Crystal, Symmetry, Case, experiment, Functional, Remark, Result
O4 Sn1 Sr2, #64, "In at the Sn position, 1 in 4", "undoped O4 Sn1 Sr2 (Cmce): optical gap 4.6 eV (roughly, at an unstated temperature, by optical absorption)", HSE, -, calculated widest gap in the density of states around EF 3.735 eV; calculated energy of the lowest unoccupied state relative to the highest occupied state 0.354 eV; total magnetization of the cell 1 μB; maximum local spin moment 0.328 μB
NbRh2Al, P4/mmm, -, -, PET-OMat-S (machine-learned potential), without LO-TO splitting, ω_max(Γ) 328 cm^-1
ordered Si0.5Ge0.5, #146, "neutral missing Ge atom (site 3 of 4), 48-atom cell, Si-rich", -, SevenNet-l3i5 (machine-learned potential), -, formation energy 1.8 eV
famatinite (Cu3SbS4), -, -, -, optB88-vdW, -, electronic density of states near the Fermi level (within about 0.4 eV) 0.408 states/eV per atom
IrFe6Ru2, Immm, -, -, HSE, doubtful: it includes the strain energy of another functional's geometry, formation energy 0.3 eV atom⁻¹
BiInO3, Pnma, "(001) surface, 5.6 Å film", -, r²SCAN, -, valence band maximum below the vacuum level 5.7 eV
As1 P5, -, "Te at the P position (site 2 of 5) in a sheet, 1 in 25", -, DFT-LDA, doubtful, work function Φ 4.4 eV
La2Au4Ga3Al, C222, "Pd substituting for Au (site 2 of 3), 1 in 12", -, HSE, -, electronic density of states near the Fermi level (within about 0.4 eV) 0.416 states/eV per atom
Ag1 Ir2 Mg6(11-20), #164, 9.1 Å film, -, DFT-LDA, -, electronic density of states near the Fermi level (within about 0.2 eV) 0.473 states/eV per atom
Al1 V3 W2(101), #123, 11.7 Å film, -, r²SCAN+D3(BJ), -, work function Φ 3.8 eV
wurtzite-derived Mg2PN3, -, "Mn at the Mg position, 1 in 16", "undoped Mg2PN3 (Cmc21): band gap 5.0 eV (powder, diffuse reflectance)", RS-DDH, -, calculated widest gap in the density of states around EF 5.132 eV; calculated energy of the lowest unoccupied state relative to the highest occupied state 5.132 eV; total magnetization of the cell 5 μB; maximum local spin moment 4.223 μB
Cd1 Hg2 S3, #119, "neutral missing Cd atom, 30-atom cell", -, HSE, -, calculated widest gap in the density of states around EF 1.045 eV; calculated energy of the lowest unoccupied state relative to the highest occupied state 0.000 eV